Simulation summary

At the HSE06 level, In2Al3GaP4As2 (C2) shows a vt (polycrystal) of 3.297 km s⁻¹ and an elastic-constant Debye temperature TD of 384.4 K.

At the SCAN level, monoclinic Ba2SiTeS3 (Cc, monoclinic) shows an orientationally averaged effective hole mass (harmonic average) of 0.636 m_e.

At the PBEsol level, a Ca dopant on a Cu site in T′-phase lanthanum cuprate (site fraction 1/5) (remark: doubtful: a missing or small moment may come from starting with too little spin, or none) shows a DOS within ~0.4 eV of EF of 0.085 states/eV per atom.

According to GAM, Ir3Ni4 (I4/mmm) has a theoretical bandgap energy of 0.00 eV.

According to BEEF-vdW, an Ag dopant on a Pd site (next to 2 Ge and 9 Pd) in monoclinic Pd5Ge (C2/m, monoclinic) (site fraction 1/30) (remark: doubtful: it includes the strain energy of another functional's geometry) has an energy of substitution of 0.44 eV.

At the r²SCAN level, the (100) monoclinic RuCo2Ni2 surface (C2/m, monoclinic) (film thickness 10.8 Å) shows a total magnetic moment per atom of 1.19 Bohr magnetons per atom.

According to PBEsol, In4AlAs3Sb2 (Cm) (remark: without LO-TO splitting) has an ω_max(Γ) of 327 cm-1.

At the PBEsol level, an Ag dopant on an Ir site (site 2 of 3) in orthorhombic La2Ir5B4 (Fmmm, orthorhombic) (site fraction 1/15) shows a DOS within ~0.4 eV of EF of 0.359 states/eV per atom.

According to PBEsol, a Fe dopant on an Al site in monoclinic In2AlAs3 (P2_1, monoclinic) (site fraction 1/4) (remark: doubtful: the moment doesn't fit the electron count, so bands are partly filled on this k-mesh) has a net spin magnetic moment per cell of 4.298 μ_B and a maximum site-projected spin moment of 3.100 μ_B.

According to TM, a Cd dopant on a Mg site in tetragonal MgCuIn4 (I4/mcm, tetragonal) (site fraction 1/4) has a DOS within ~0.4 eV of EF of 0.311 states/eV per atom.

At the HISS level, an Ag dopant on an In site in rhombohedral Zr2InC (R-3m, rhombohedral) (site fraction 1/7) shows a DOS within ~0.4 eV of EF of 0.298 states/eV per atom.

At the mBEEF level, a neutral O vacancy defect (next to 2 Ta) in trigonal K3Ta2PbO9 (P-3m1, trigonal) (30-atom simulation cell, with respect to the elemental phases) (remark: doubtful: it includes the strain energy of another functional's geometry) shows a defect formation energy of -0.01 eV.

At the HISS level, a neutral O interstitial defect in orthorhombic La3YSb4 (Cmmm, orthorhombic) (32 atoms per supercell) shows a DOS within ~0.4 eV of EF of 0.065 states/eV per atom.

At the MVS level, the (110) triclinic AuCuSn3 surface (P-1, triclinic) (film thickness 7.6 Å) shows a DOS within ~0.2 eV of EF of 0.301 states/eV per atom.

According to HSE06+D3, a nanosheet of monoclinic Bi2In3SbTe9 (Cm, monoclinic) (2-layer slab) has a ⟨dNN⟩ of 2.935 angstrom, a height difference Δz between the highest and lowest atoms of 17.56 angstrom and a mean interlayer distance of 10.35 angstrom.

According to MS1, a nanosheet of orthorhombic GeSSe (Pmm2, orthorhombic) (1 monolayer) (remark: doubtful) has an electron affinity (EA) of 3.79 eV.

At the r²SCAN+SOC level, a Si dopant on a Ga site in trigonal Ta10Ga6C (P-31m, trigonal) (site fraction 1/12) (remark: doubtful: it includes the strain energy of another functional's geometry) shows an energy of substitution of -0.89 eV.

At the PBEsol level, an I dopant on a Se site in orthorhombic Cd4SSeTe2 (Amm2, orthorhombic) (site fraction 1/4) shows an energy of substitution of 0.61 eV.

At the PBEsol level, Ta3NbGa2 (Amm2) shows a ΔHf of -0.16 eV/atom.

According to r²SCAN, triclinic Sc8Te3S5Se2 (P1, triclinic) has a crystallographic density Dx of 4.348 g/cm3, a ⟨dNN⟩ of 2.644 angstrom, a unit-cell parameter a of 6.684 angstrom, a b of 7.667 angstrom, a cell length c of 8.653 angstrom and an average distance d_avg from Te to the 4 nearest atoms of 2.855 angstrom.

At the r²SCAN level, a Cl dopant on a Te site (site 2 of 6) in trigonal Be3CdZn2Te6 (P3m1, trigonal) (site fraction 1/24) (remark: doubtful: the moment doesn't fit the electron count, so bands are partly filled on this k-mesh) shows a net spin magnetic moment per cell of 0.556 μ_B and a maximum site-projected spin moment of 0.055 μ_B.

At the LDA level, a (0001) film of Ca2Mg4Zn (about 15 Å thick (on the ordered crystal's own axes), with Cd for the outermost Mg) shows a work function φ of 4.12 eV.

At the r²SCAN+rVV10 level, a Cl dopant on a F site in rhombohedral CaNiF6 (R-3, rhombohedral) (site fraction 1/24) shows an energy of substitution of 1.91 eV.

At the r²SCAN+rVV10 level, the (110) surface of Zr (Fm-3m) (14.2 Å film) (remark: doubtful: it includes the strain energy of another functional's geometry) shows a γ_surf of 1.92 J/m2. In experiments on Zr (α (hcp), P63/mmc), the mean surface energy is 1.9 J/m².

According to r²SCAN, U2Ir2Sn (P4/mbm) (remark: doubtful) has a volume per atom of 21.2 Å^3/atom.

According to r²SCAN, montebrasite (LiHAlPO5) has a unit-cell parameter a of 5.032 angstrom, a b of 5.191 angstrom and a cell length c of 7.037 angstrom. As measured, it has a = 5.18, b = 7.15, c = 5.04 Å (triclinic montebrasite, structure determination from earlier work, on the paper's own axes).

According to r²SCAN, a neutral Al vacancy defect (site 2 of 3) in trigonal W2MoAl3N6 (P3m1, trigonal) (48 atoms per supercell) (remark: doubtful) has a net spin magnetic moment per cell of 1.868 μ_B.

At the GFN1-xTB (tight binding) level, monoclinic MoWS2Se2 (P2/m, monoclinic) (remark: doubtful) shows an orientationally averaged effective hole mass (harmonic average) of 2.026 m_e.

At the HSE06 level, Ni6AuAg3In2 (P3m1) shows a theoretical bandgap energy of 0.00 eV.

At the r²SCAN level, the (100) tetragonal BaIr2As2 surface (I4/mmm, tetragonal) (film thickness 4.0 Å) shows a theoretical bandgap energy of 0.00 eV.

At the SevenNet-l3i5 (machine-learned potential) level, a (10-10)-oriented surface of hexagonal RuB (ruthenium monoboride) (P6_3/mmc, hexagonal) (film thickness 12.3 Å) shows a γ_surf of 2.04 J/m2.

According to PET-OMat-S (machine-learned potential), a neutral S vacancy defect (site 1 of 4) in monoclinic Ca2GeS4 (P2_1, monoclinic) (28-atom simulation cell, with respect to the elemental phases) has a defect formation energy of 1.71 eV.